r²SCAN+rVV10 predicts that monoclinic Y₃GeTaCl₅ in Pm, #6 (remark: the magnetic order is undecided) has a magnetic moment per atom of 0.00 μ_B/atom.
DFT (r2SCAN) gives orthorhombic MnGa₂Si₃ in Cmmm, #65 a V/N of 17.9 Å³/atom.
r²SCAN+DMFT at 600 K with a fixed double counting gives cubic Ba₂NbMoO₆ in Pm3̄m, #221 (double counting: fixed, bands: r2scan, kelvin: 600) a share of the density of states projected onto magnetic ions at the poorer gap edge in dynamical mean-field theory (0 if there is no gap or a wide band sets it) of 0.00 %.
DFT (r2SCAN) predicts that rhombohedral Sr₃Tc₄O₁₂ in R3̄m, #166 has a magnetic moment per atom of 0.00 μ_B/atom.
DFT (r2SCAN) gives monoclinic Nb₈C in C2/m, #12 a V/N of 16.9 Å³/atom.
GLLB-SC gives Zr3Pt4Sb4 in P-43m a calculated energy gap at the GLLB-SC level of 1.52 eV.
hybrid DFT (HSE06) predicts that rhombohedral Mg₂AsBr in R3̄m, #166 has a heat of formation of -0.98 eV/atom.
DFT (r2SCAN) predicts that Y2Fe2GaGe2Si in Amm2 has a bulk modulus K of 105 GPa.
DFT (r2SCAN) gives monoclinic Ba₂La₂NiAs₄ in P2/m, #10 a V/N of 29.5 Å³/atom.
DFT (r2SCAN) predicts that the (100) surface of SrFeC in P21/c has a surface energy of 0.45 J/m2.
DFT (r2SCAN) predicts that tetragonal Sr₂Mg₁₀Cd₂Sn₇ in I4mm, #107 has a magnetic moment per atom of 0.00 μ_B/atom.
r²SCAN+rVV10 predicts that orthorhombic Y₂FeS₄ in Pnma, #62 has a V/N of 20.7 Å³/atom.
hybrid DFT (HSE06) gives orthorhombic CsCeCdSe₃ in Cmcm, #63 a calculated E_gap of 3.11 eV. As measured, it has a band gap of 2.4 eV (orthorhombic).
DFT (r2SCAN) predicts that Ag2SiO3 in P212121 has a ρ_calc of 6.01 g/cc, a ΔE vs. competing phases of 13 meV/atom and a cohesive energy (E_coh) of 4.73 eV/atom. Experimentally, it has a density of 6070 kg/m³ (orthorhombic).
DFT (r2SCAN) gives tetragonal CsMnCdBi₂ in P4₂/mmc, #131 a maximum on-site magnetic moment of 4.34 μB, a saturation magnetization of 0.27 T, a magnitude of the spin polarization at the Fermi level of 100 % and a lowest energy among non-FM spin configurations, referenced to FM of 34.4 meV per magnetic atom.
r²SCAN+rVV10 predicts that orthorhombic NbNF₂ in Pnma, #62 has a magnetic moment per atom of 0.00 μ_B/atom.
hybrid DFT (HSE06) predicts that triclinic K₈SrCaW₄ReO₂₀(AsO₄) in P1, #1 has a ΔE vs. competing phases of 23 meV/atom.
DFT (r2SCAN) gives monoclinic SrRuO₄ in P2₁/c, #14 a magnetic moment per atom of 0.00 μ_B/atom.
r²SCAN+D4 gives Cd2SeI2 in I-4m2 a ρ_calc of 5.08 g/cc and a ΔE vs. competing phases of 12 meV/atom.
r²SCAN+DMFT at 600 K, paramagnetic gives triclinic NiAl₃O₆ in P1, #1 (double counting: following, bands: r2scan, kelvin: 600) a largest screened local moment along one axis from paramagnetic DMFT of 0.96 μB and a highest DMFT-calculated instantaneous local moment along the quantization axis of 1.30 μB.
r²SCAN+rVV10 predicts that GaSe in P-6m2 has a calculated minimum vertical gap between the valence and conduction bands of 1.43 eV. Measurements on it find a smallest direct gap of 2.13 eV (10 K, quoted from Cingolani 1988).
DFT (r2SCAN) predicts that tetragonal Mg₂ZrAu in P4₂/mmc, #131 (remark: the magnetic order is undecided) has a maximum on-site magnetic moment of 0.05 μB, a saturation magnetization of 0.01 T, a magnitude of the spin polarization at the Fermi level of 6 % and a lowest energy among non-FM spin configurations, referenced to FM of 0.0 meV per magnetic atom.
r²SCAN+rVV10 predicts that rhombohedral BiIn₃Te₆ in R3̄m, #166 has a magnetic moment per atom of 0.00 μ_B/atom.
DFT (r2SCAN) predicts that monoclinic YMn₄C₃ in Pm, #6 has a ρ_calc of 5.97 g/cc, a cohesive energy (E_coh) of 5.09 eV/atom and a total DOS at the Fermi energy of 0.362 per eV per atom.
r²SCAN+rVV10 gives orthorhombic Co₃Bi in Cmcm, #63 a maximum on-site magnetic moment of 1.99 μB, a saturation magnetization of 0.00 T, a magnitude of the spin polarization at the Fermi level of 0.00 % and a lowest energy among non-FM spin configurations, referenced to FM of -11 meV per magnetic atom.
DFT (PBEsol) gives orthorhombic MnFe₄Ga in Cmmm, #65 a V/N of 10.9 Å³/atom.
DFT (r2SCAN) predicts that hexagonal Zr₄TaNbN₆ in P6̄m2, #187 has a ρ_calc of 8.67 g/cc, a ΔE vs. competing phases of 68 meV/atom, a cohesive energy (E_coh) of 7.17 eV/atom and a total DOS at the Fermi energy of 0.08 per eV per atom.
DFT (r2SCAN) predicts that tetragonal FeAl₃ in P4/mmm, #123 has a heat of formation of -0.11 eV/atom. Experiment gives FeAl3 (C2/m) a formation enthalpy of -112 kJ/mol.
PET-MAD, harmonic, on a structure that the potential relaxed and DFT didn't gives SrAg3GaSe4 in I222 a wavenumber of the lowest-lying q = 0 optical phonon computed with an ML potential (negative for an unstable mode) of 41 cm^-1, a highest Γ-point phonon frequency without LO-TO splitting (machine-learning potential) of 243 cm^-1, a lowest vibrational wavenumber among modes that double the unit cell (machine-learned force field, negative when imaginary) of -9 cm^-1, a most negative phonon frequency (MLIP, 0 if no imaginary modes) of -9 cm^-1 and an upper limit of the phonon spectrum predicted by an ML potential of 248 cm^-1.
r²SCAN+rVV10 gives triclinic Rh₂GeS₅ in P1̄, #2 a V/N of 18.0 Å³/atom.
r²SCAN+rVV10 predicts that tetragonal HgNbSe₃ in P4/nmm, #129 has a calculated E_gap of 0.00 eV.
DFT (r2SCAN) gives orthorhombic V₃Mn₆AlSi₂ in Immm, #71 a ρ_calc of 5.86 g/cc, a ΔE vs. competing phases of 32 meV/atom, a cohesive energy (E_coh) of 4.22 eV/atom and a total DOS at the Fermi energy of 0.35 per eV per atom.